Simulation summary

We ran LDA on AlB2-type MgB2 (space group P6/mmm) and found that its DOS within ~0.4 eV of E_F is 0.228 states/eV per atom.
We ran HSE12s on WC-type MoN (space group P-6m2) and found that its DOS within ~0.4 eV of E_F is 0.449 states/eV per atom.
When Li_i^0 in Sr2ScRuO6 (space group R-3) (30-atom cell) is calculated with PBEsol (remark: not the ground state), the DOS within ~0.4 eV of E_F is 0.238 states/eV per atom, the electron spin polarization in an energy window around E_F is -29.33 %, the M_tot per cell is 7.987 μ_B and the largest atomic spin magnetic moment is 1.476 μ_B.
When CrB-type yttrium monosilicide is calculated with PBEsol, the DOS within ~0.4 eV of E_F is 0.543 states/eV per atom.
We ran r2SCAN on Nb6AlGa (space group Pm-3) and found that its DOS within ~0.4 eV of E_F is 1.180 states/eV per atom.
We ran BLYP on Nb3Te4 (space group P63/m) and found that its DOS within ~0.4 eV of E_F is 0.476 states/eV per atom.
When Au_Pt (site 1 of 3) in Pt3Ni2CuAl9 (space group P3m1) (1 in 9) is calculated with HISS, the DOS within ~0.4 eV of E_F is 0.151 states/eV per atom.
We ran r2SCAN+rVV10 on a neutral Mo-on-W antisite in NbWMoCo5 (space group Amm2) (32-atom cell) and found that its DOS within ~0.4 eV of E_F is 0.881 states/eV per atom, its electron spin polarization in an energy window around E_F is -7.79 %, its M_tot per cell is 15.12 μ_B and its largest atomic spin magnetic moment is 1.403 μ_B.
When TiAuZnAl (space group P2/m) is calculated with BEEF-vdW, the DOS within ~0.4 eV of E_F is 0.653 states/eV per atom.
We ran r2SCAN on W_i^0 in α-tungsten diphosphide (36-atom cell) and found that its DOS within ~0.4 eV of E_F is 0.346 states/eV per atom.
We ran HSE12s on PdTa2Te6 (space group C2/m) and found that its DOS within ~0.4 eV of E_F is 0.191 states/eV per atom.
In the lab, Mn3Si (Fm-3m) shows an ordered moment of 0.19 μB (single crystal, for Mn, single-crystal neutron diffraction). When trimanganese silicide (space group Fm-3m) is calculated with AM05, the DOS within ~0.4 eV of E_F is 1.012 states/eV per atom, the electron spin polarization in an energy window around E_F is 57.28 % and the largest atomic spin magnetic moment is 2.001 μ_B.
When Ga_Ge (3-fold site) in Ca3Ag2Ge4 (space group C2/m) (1 in 12) is calculated with PBEsol, the DOS within ~0.4 eV of E_F is 0.386 states/eV per atom.
We ran vdW-DF-cx on La_Y in Y2IrPt3Al4 (space group P-4m2) (1 in 8) and found that its DOS within ~0.4 eV of E_F is 0.554 states/eV per atom.
We ran r2SCAN+D3(BJ)-ATM on Cs_Ba in BaRhCu2 (space group R3m) (1 in 8) and found that its DOS within ~0.4 eV of E_F is 0.514 states/eV per atom.
When Pd_Ir in Sr2IrNi (space group R3m) (1 in 7) is calculated with vdW-DF-C09, the DOS within ~0.4 eV of E_F is 1.028 states/eV per atom.
We ran LDA on Sc3ZrCo8 (space group R3m) (remark: doubtful: the cells may be in different spin or electronic states, so their differences needn't come from the stated change) and found that its DOS within ~0.4 eV of E_F is 1.312 states/eV per atom.
When Va_Ti^0 (site 3 of 4) in Ti4TaV3Si8 (space group Pmm2) (32-atom cell) is calculated with PBEsol, the DOS within ~0.4 eV of E_F is 0.662 states/eV per atom.
We ran optB88-vdW on Co_Pd (6-fold site) in Pd2Ge3 (space group Pnma) (12.5% Co) and found that its DOS within ~0.4 eV of E_F is 0.332 states/eV per atom.
We ran MS2 on Hf2Ge (space group I4/mcm) and found that its DOS within ~0.4 eV of E_F is 0.435 states/eV per atom.
We ran SG4 on a neutral vanadium-on-Ta antisite (site 1 of 3) in Ta4NbVN6 (space group P-6) (36-atom cell) and found that its DOS within ~0.4 eV of E_F is 0.207 states/eV per atom.
When Sb_Si in tetragonal yttrium disilicide (1 in 36) is calculated with r2SCAN+SOC, the DOS within ~0.4 eV of E_F is 0.387 states/eV per atom.
We ran PBEsol on Mo_Nb^0 (site 4 of 5) in TaNb14Mo (space group P4/mmm) (32-atom cell) and found that its DOS within ~0.4 eV of E_F is 1.286 states/eV per atom.
When Si substituting for As (8-fold site) in YbCuAs2 (space group P4/nmm) (1 in 16) is calculated with r2SCAN, the DOS within ~0.4 eV of E_F is 2.116 states/eV per atom.